crystal  space group  case  method  remark  result  lab value
B2 Ni3 P1 Ta3  P-62m  -  GGA-PBE  -  D_calc 12.08 g cm⁻³; energy above the convex hull of competing phases 48 meV per atom; cohesive energy 6.70 eV/atom; N(E_F) 0.51 per eV per atom  -
Mg3H(BH4)5  Cc  -  a fit to the RPA's screening (on r2SCAN's bands)  -  inverse range of the dielectric screening 1.18 Å⁻¹  -
CsPb2Br5  P21/c  -  r2SCAN+rVV10  -  cell volume per atom 33.1 Å³/atom  -
RbNiO2  Pna21  -  r2SCAN+U  -  computed E_g^dir 1.77 eV  -
K1 Li6 Mo1 O6  R-3m  -  r2SCAN meta-GGA  -  D_calc 3.30 g cm⁻³; energy above the convex hull of competing phases 28 meV per atom; cohesive energy 4.44 eV/atom  -
Rb2Te  R-3  -  HSE06 hybrid DFT  -  computed E_g^dir 1.94 eV  -
Cu2 K1 Nb1 S4  P-42m  -  HSEsol  -  computed bandgap energy 2.84 eV  -
potassium phosphide  P63/mmc  -  r2SCAN meta-GGA  -  computed E_g^dir 0.71 eV  -
Cs1 Lu2 O4 Rb1  P2/c  -  HSE06 hybrid DFT  -  cell volume per atom 17.1 Å³/atom  -
V3O7  P21/m  -  r2SCAN+U  -  D_calc 3.05 g cm⁻³; energy above the convex hull of competing phases 48 meV per atom  V3O7 (C2/c): density = 3.58 g/cm³
lithium perchlorate  F-43m  -  HSE06 hybrid DFT  -  cell volume per atom 19.5 Å³/atom  LiClO4 (Pnma): volume = 11.91 Å³/atom (173 K, diffraction)
Ba1 Hg1 Se2  Pa-3  -  HSE06 hybrid DFT  -  computed E_g^dir 3.21 eV  Ba1 Hg1 Se2 (Pmc21): band gap = 1.56 eV (optical diffuse reflectance spectroscopy)
F2 Ni1 O2 Ti1  I41md  element: Ni  PBEsol+U+V  -  mean Hubbard parameter U from linear-response calculations 7.88 eV; linear-response inter-site V averaged over the ligands 0.98 eV; d character of the VBM (PBEsol+U+V) 4 %  -
Ge1 Hf3 O7  R3m  -  GGA-PBE  -  enthalpy of formation -2.91 eV/atom  -
Bi1 Cl6 Lu1  P-6  -  r2SCAN+rVV10  -  computed E_g^dir 3.79 eV  -
Ca1 H12 O7  P1  -  the learned potential PET-MAD, at its own relaxed structure and not DFT's  -  V_0 (MLIP-relaxed structure) 7.30 Å³/atom; formation energy from a machine learning potential at its own optimized geometries -1.260 eV/atom; formation energy with respect to competing phases, with relaxations and energies from the same ML interatomic potential 30 meV per atom  -
Al1 Si1 Yb1  P-6m2  -  r2SCAN meta-GGA  -  cell volume per atom 20.5 Å³/atom  -
alpha-Hg3S2Cl2  I213  temperature: 300  PET-MAD, anharmonic (SCPH), on a structure that the potential relaxed and DFT didn't  -  minimum static SCPH frequency in the supercell at 300 K with a machine-learning interatomic potential 14 1/cm; static ω of the softest cell-doubling phonon (T = 300 K, SCPH, ML potential) 14 1/cm; static frequency of the lowest Γ-point optical phonon, if polar, at 300 K from SCPH with a machine-learned potential 26 1/cm; degree of anharmonicity σ at 300 K from SCPH with a machine-learning potential 0.29; vibrational free energy at 300 K from SCPH with a machine-learned potential -54.0 meV per atom; minimum T with no imaginary phonon modes (SCPH + MLIP) 0.0 K  -
CeFe4B4  P42/n  -  GGA-PBE  -  enthalpy of formation -0.50 eV/atom  -
FeMoCl6  R3  -  r2SCAN+U+rVV10  -  enthalpy of formation -1.13 eV/atom  -
Fe4 Li1 Ni1 O8  R3m  -  r2SCAN meta-GGA  -  cell volume per atom 10.2 Å³/atom  -
CrZr6I12  R-3  -  HSE06 hybrid DFT  -  computed bandgap energy 1.59 eV  -
BeP2O4F4  I4122  -  r2SCAN+rVV10  without LO-TO splitting  highest optical phonon frequency at Γ 1374 1/cm  -
Mn(SO4)(OH)  C2/c  -  GGA-PBE  -  computed bandgap energy 1.06 eV  -
Hf2 Lu1 O6 Rb1  P-3m1  -  r2SCAN+rVV10  -  D_calc 9.02 g cm⁻³; energy above the convex hull of competing phases 110 meV per atom; cohesive energy 7.05 eV/atom  -
Cu1 K1 Te3 Zr1  Cmcm  -  GGA-PBE  -  cell volume per atom 30.4 Å³/atom  -
Br6 Hf2 Te1  P-1  -  HSE06 hybrid DFT  -  computed bandgap energy 2.50 eV  -
trifluoroborane  P3121  -  optB86b-vdW  -  net magnetization 0.00 μB/atom  -
Ag2 Fe1 O4 Zn1  P2/m  -  r2SCAN meta-GGA  -  net magnetization 0.25 μB/atom  -
Ba1 Co1 O5 Sr2  I4/mcm  -  r2SCAN meta-GGA  -  maximum local magnetic moment 2.90 Bohr magnetons; saturation magnetic polarisation J_s 0.00 T; energy gain of the FM state over the most stable alternative spin configuration -8 meV per magnetic atom  -
Au4 In4 Rb1  I4/m  -  r2SCAN+rVV10  -  D_calc 9.52 g cm⁻³; cohesive energy 3.24 eV/atom; N(E_F) 0.204 per eV per atom  -
Pd2 Zr1  I4/mmm  -  r2SCAN meta-GGA  -  enthalpy of formation -0.79 eV/atom  -